At the DFT-PBEsol level, AsIn₂Sb(112̄0) surface [R3m, no. 160] (slab thickness = 11.2 Å) shows a mean nearest-neighbour (NN) spacing of 2.693 Å, a slab thickness between the outermost nuclei of 9.862 Å and a minimum nearest-neighbour distance of 2.605 Å.
According to rSCAN, a (110)-oriented slab of molybdenum (Mo) (thickness ≈ 9 Å, W substituted for the outermost Mo) has a WF of 4.96 eV.
According to vdW-DF, S₄Se₂Sn₂Ti [Cm, no. 8] (remark: doubtful: it includes the strain energy of another functional's geometry) has a ΔHf of -0.64 eV/atom.
Experimentally, MnNi3 (Pm-3m) has an ordered moment of 3.2 μB (for Mn, ordered alloy). At the DFT-PBE level, Cu3Au-type MnNi₃ shows a DOS within ~0.2 eV of EF of 1.040 states/eV per atom, a spin polarization near the Fermi level of 7.53 % and a max. atomic spin moment ms of 3.096 Bohr magnetons.
At the PBE0@PBE level, Si₂Sn(100) surface [I4̄m2, no. 119] (8.2 Å slab, dangling bonds saturated with H) shows an E_vac − E_VBM of 5.15 eV.
Experimentally, Ni2Si2Y (I4/mmm) has a = 3.963, c = 9.544 Å (powder X-ray diffraction). According to DFT-PBEsol, Ni₂Si₂Y [I4/mmm, no. 139] has a unit-cell parameter a of 3.926 Å, a c-axis length of 9.443 Å, a mass per unit volume of 5.989 g/cm³, a mean nearest-neighbour (NN) spacing of 2.428 Å and a minimum nearest-neighbour distance of 2.278 Å.
According to AM05, KS₂Y(112̄0) surface [R3̄m, no. 166] (slab thickness = 8.1 Å) has an EA of 1.95 eV.
According to DFT-PBEsol, the (010) surface of ZrVSe4 [Pc] (12.6 Å film) has an E_surf of 0.96 J/m^2.
At the DFT-PBEsol level, W substituting for Hf in CaHfAs2 [R-3m] (under -0.5% of biaxial strain in the (0001) plane ({111} on the underlying cubic axes), 1 in 7) shows a ΔE_sub of 3.51 eV.
At the DFT-PBE level, an As_Te center in GaLi₅N₂Te [P4/mmm, no. 123] (1 out of 4) (remark: doubtful: it includes the strain energy of another functional's geometry) shows a ΔE_sub of 1.07 eV.
At the DFT-PBEsol level, an O_N center in CHfNTi [R3m, no. 160] (14.3% O doping) shows a DOS within ~0.4 eV of EF of 0.297 states/eV per atom.
Experiment gives the (111) surface of Cu2O (Pn-3m) an ionisation energy of 5.62 eV (cuprite, simple cubic, (111) face, 300 K, photoemission with 6 eV laser light). According to DFT-PBEsol, a (111) slab of cuprite (copper(I) oxide) (slab thickness = 4.9 Å) has an E_vac − E_VBM of 5.25 eV.
According to DFT-r2SCAN, Be₂BiI(112̄0) surface [P3m1, no. 156] (slab thickness = 6.2 Å) (remark: doubtful: it includes the strain energy of another functional's geometry) has an E_surf of -0.07 J/m^2.
According to DFT-r2SCAN, a Bᵢ⁰ center in Au₂Ga₂In [P6₃/mmc, no. 194] (30 atoms per supercell, pure elements as reference) has a formation energy E_f of 2.57 eV.
At the DFT-PBEsol level, the (10-10) surface of HfMnGe [P-62m] (5.7 Å film) shows a magnetic moment of 0.73 μB per atom.
At the SevenNet-l3i5 (machine-learned potential) level, In substituting for Cd (site 1 of 3) in CdZnTe2 [P3m1] (1 in 9) shows a ΔE_sub of 0.22 eV.
At the PET-OMat-S (machine-learned potential) level, CSi₇ [P4̄3m, no. 215] shows a ΔHf of 0.16 eV/atom.
At the DFT-r2SCAN level, GeSiW(100) surface [C2/m, no. 12] (slab thickness = 12.0 Å) shows a computed band-gap energy of 0.00 eV.
At the DFT-PBEsol level, a Va_Mo⁰ center (site 1 of 2) in delta-molybdenum mononitride [P6₃mc, no. 186] (molybdenum-rich, 32 atoms/cell) shows a formation energy E_f of 1.41 eV.
According to DFT-PBEsol, an Al_Si center (site 1 of 2) in HfO₈Si₂Sn [I4̄m2, no. 119] (1 out of 6) has a unit-cell parameter a of 6.547 Å, a c-axis length of 6.084 Å, a mean distance between the dopant and its 4 nearest neighbours of 1.747 Å and a volume change per atom of 1.056 %.
According to DFT-PBEsol, a Pb_Se⁰ center in Pb₂SSe [P4/nmm, no. 129] (32 atoms per supercell, pure elements as reference) has a formation energy E_f of 2.80 eV.
At the DFT-PBEsol level, a two-dimensional crystal of molybdenum sulfide selenide (MoSeS) [Pm, no. 6] (1 ML) shows an EA of 3.94 eV.
According to DFT-PBEsol, a Cr_Mn center in Heusler AlMnNi₂ (12.5% Cr doping) has a unit-cell parameter a of 5.713 Å, a mean distance between the dopant and its 8 nearest neighbours of 2.482 Å and a volume change per atom of 0.075 %.
According to DFT-PBE, a (101̄1) slab of platinum diarsenide (PtAs₂) [P3̄m1, no. 164] (slab thickness = 13.1 Å) has a WF of 4.81 eV.
At the MACE-MPA-0 (machine-learned potential) level, a Va_O⁰ center in B1 magnesia (magnesium-rich, 32 atoms/cell) shows a formation energy E_f of 1.86 eV.
In the lab, CdSe (P63mc) shows a volume of 28.05 Å³/atom (diffraction). At the PET-OMAD-S (machine-learned potential) level, zinc-blende CdSe [F-43m] shows a mean atomic volume of 28.1 Å³/atom.
According to PET-OMat-S (machine-learned potential), Al₆Co₂Cu₃Rh [Cmmm, no. 65] has a ΔHf of -0.47 eV/atom.
According to RPBE, delta-titanium mononitride(001) surface (slab thickness = 12.6 Å) (remark: doubtful: it includes the strain energy of another functional's geometry) has an E_surf of 0.88 J/m^2.
At the r²SCAN+rVV10 level, AlGaIn₃P₅(010) surface [Cm, no. 8] (slab thickness = 6.0 Å) shows an E_surf of 0.97 J/m^2.
At the DFT-PBEsol level, the (11-20) surface of Mg4SSe3 [P-6m2] (6.7 Å film) shows an EA of 3.23 eV.
As measured, CaSiO3 (P-1) has a volume of 13.36 Å³/atom (diffraction). At the PBE+D3 level, calcium metasilicate (CaSiO₃) [R3̄c, no. 167] shows a mean atomic volume of 14.0 Å³/atom.
According to DFT-PBE, CoGeIrSi(100) surface [P2₁, no. 4] (slab thickness = 14.1 Å) has an E_surf of 1.16 J/m^2.